Computed values

Q: What does PBE+D3(BJ) give for Sb4S3Te3 [R3m]?
A: The average volume per atom is 27.2 Å³ per atom.

In experiments on GeO2 (P42/mnm), the volume is 9.26 Å³/atom (diffraction).
Task: estimate the PBE result for α-PbO2-type GeO2.
Answer: average volume per atom 9.7 Å³ per atom

Task: estimate the PBEsol result for C3Ge2Sn5 [R3m] (P = 2.5 GPa).
Answer: average volume per atom 19.4 Å³ per atom

Q: What does PBEsol give for Sn3Ge4Si3 [R3m]?
A: The average volume per atom is 25.3 Å³ per atom.

Task: estimate the SevenNet-0 (machine-learned potential) result for NbS5Ta [I4mm].
Answer: average volume per atom 34.3 Å³ per atom

Task: estimate the PBEsol result for Ge4S5Sn [Cm].
Answer: average volume per atom 20.3 Å³ per atom

Q: What does PBE+U give for As2CuMn2O8 [P21/c]?
A: The average volume per atom is 13.5 Å³ per atom.

Task: estimate the rev-vdW-DF2 result for As2CSe5Sn [P3m1].
Answer: average volume per atom 21.5 Å³ per atom

Task: estimate the PET-OMat-S (machine-learned potential) result for SnGeSi6 [Cm] (Cm order with 50% unlike pairs).
Answer: average volume per atom 22.4 Å³ per atom

In experiments on S (Fddd), the volume is 25.76 Å³/atom (298 K, diffraction).
Task: estimate the PBE+D3+SOC result for S [P3121] (remark: doubtful: it relaxed to a cell whose proportions differ from the given one's by over 8%).
Answer: average volume per atom 25.4 Å³ per atom

Q: What does LDA give for GaInNSb [P4/mmm]?
A: The average volume per atom is 17.9 Å³ per atom.

Q: What does PBE give for C6Cr12La [R-3m]?
A: The average volume per atom is 10.5 Å³ per atom.